First-principles data

Q: What does VASP (PBEsol) give for AlSb:Si ([Si] = 10^19.7 cm⁻³, growth temperature 900 °C, anion share 0)?
A: The log10 of the hole concentration in cm⁻³ is 19.70, the common logarithm of the solubility per cubic centimeter is 19.93 and the chemical potential excess over saturation is -0.103 eV.

Task: estimate the ΔSCF r2SCAN with Berry-phase dipoles result for 3C-SiC:OV⁰ at ε = (0, 0, −2)%.
Answer: Stark difference dipole along z -0.565 D

Task: estimate the DFT-HSE06 result for BaCrO4 (I-42m).
Answer: theoretical smallest valence-to-conduction band separation at the same k-point 3.94 eV
Experimentally, BaCrO4 (Pnma) has a band gap of 2.63 eV (powder, UV-visible diffuse reflectance).

Task: estimate the DFT-HSE06 result for CsErSiS4 (P212121) (remark: 4f levels left out).
Answer: theoretical smallest valence-to-conduction band separation at the same k-point 4.00 eV

Task: estimate the DFT-r2SCAN result for NaLaS2 (No. 5).
Answer: magnetic moment 0.00 μB/atom

Q: What does r2SCAN+rVV10 give for a (10-11) slab of Hf2RhAl3 (No. 166)?
A: The surface energy is 2.16 J m-2.

Task: estimate the DFT-r2SCAN result for simmonsite (Na2LiAlF6).
Answer: V/N 10.3 Å^3/atom
Experiment gives Na2LiAlF6 (P21/c) a volume of 10.63 Å³/atom (293 K, diffraction).

Task: estimate the DFT-r2SCAN result for PbZrW2S6 (No. 176).
Answer: formation energy -1.03 eV per atom

Task: estimate the DFT-r2SCAN result for SrNiSi2 (No. 63).
Answer: magnetic moment 0.00 μB/atom

Task: estimate the DFT-PBEsol result for Ba3Mg2 (P4/mbm).
Answer: formation energy 0.01 eV per atom

Task: estimate the DFT-HSE06 result for Al4CON2 (No. 6).
Answer: magnetic moment 0.00 μB/atom

Task: estimate the DFT code (PBEsol) result for HfO2: polar orthorhombic HfO2 with 2 Si and 2 H added, and 2 Hf removed, structure 7560b3.
Answer: E − E_initial -2.40 eV

Q: What does DFT-HSE06 give for hexagonal Cd(OH)2?
A: The theoretical bandgap energy is 3.43 eV.
Experimentally, Cd(OH)2 (P-3m1) has a band gap of 4.45 eV (nanostructure, 40 nm, optical absorption).

Q: What does r2SCAN+rVV10 give for KSrAl5Ge (P4/nmm)?
A: The density is 2.98 g cm⁻³, the E_hull (compound itself excluded from the hull) is 14 meV/atom, the crystal binding energy relative to isolated atoms is 3.46 eV per atom and the N(EF) is 0.26 per eV per atom.

Task: estimate the DFT-r2SCAN result for ThPd3Al2 (P6/mmm).
Answer: V/N 18.0 Å^3/atom

Q: What does DFT-r2SCAN give for CsCuHfTe3 (No. 63)?
A: The magnetic moment is 0.00 μB/atom.

Q: What does DFT-PBE give for the O-bridged Si dimer terminated by Br (left) and F (right)?
A: The strain plus steric repulsion energy is 0.16 eV per dimer and the IP is 5.77 eV.

Q: What does DFT-HSE06 give for RbNa2VO4 (I-42m)?
A: The theoretical smallest valence-to-conduction band separation at the same k-point is 5.51 eV.

Q: What does VASP (PBE) give for the Ge(111) surface with 2/3 ML CF3 and 1/3 ML As?
A: The energy change upon grafting is 0.479 eV per site.

Q: What does r2SCAN+rVV10 give for Pb3S2F2 (No. 166)?
A: The formation energy is -1.46 eV per atom.

Task: estimate the r2SCAN+rVV10 result for Pb2(BO3)Br (No. 150).
Answer: hole effective mass in the heaviest direction 1.88 m₀, vertical energy spacing from the valence band edge to the next band below 1.00 eV, minimum interband spacing to the next-higher band over near-edge electron states 1.25 eV and minimum VB1–VB2 splitting over states near the VBM 0.68 eV

Task: estimate the DFT-r2SCAN result for Si: the Si(001) surface with 1 C, 1 O and 2 H added, and 1 Si removed, structure 50f672.
Answer: E − E_initial -5.05 eV

Q: What does r2SCAN+rVV10 give for LaZrTaO6 (P312)?
A: The V/N is 14.3 Å^3/atom.

Task: estimate the r2SCAN+rVV10 result for ordered Mg0.5Zn0.5Se (No. 33).
Answer: formation energy -1.13 eV per atom